First-principles data

AlAs2Ga3P2 (Fmm2), +0.5% biaxial strain in the (100) plane by DFT (r2SCAN) → volume 21.7 Å³/atom
La4O12Ti3 (R-3), -2% biaxial strain in the (11-20) plane by DFT (r2SCAN) → volume 12.0 Å³/atom [experiment: unstrained La4O12Ti3 (R-3): volume = 12.33 Å³/atom (diffraction)]
PtS3SnTe (P3m1), +0.8% uniaxial strain along [11-20] by r²SCAN+rVV10 → volume 23.0 Å³/atom
FeCo3Pt (P21/m), +0.75% biaxial strain in the (001) plane by EAM (force field) → volume 11.8 Å³/atom
HfNi3PdSb4Ti2 (Pm) by hybrid DFT (HSE06) → volume 18.4 Å³/atom
Au6LuY (Pmm2), +0.75% uniaxial strain along [001] by PET-OMat-S (machine-learned potential) → volume 19.8 Å³/atom
IrLi4O4 (I4/m) by DFT (PBEsol) (remark: not the ground state) → volume 10.3 Å³/atom
Pb3H4Br2 (P-3m1) by DFT (r2SCAN) → volume 21.9 Å³/atom
Ti2PtS6 (C2/m), at 6 GPa by HSE06+D3(BJ) → volume 16.7 Å³/atom
Ti8GaC4 (I4/m) by GFN1-xTB (tight binding) → volume 12.8 Å³/atom
As2Co2Ti (P-3m1), +1% uniaxial strain along [1-100] by DFT (r2SCAN) → volume 14.5 Å³/atom
SbY2 (P4/nmm) by DFT (r2SCAN) → volume 28.3 Å³/atom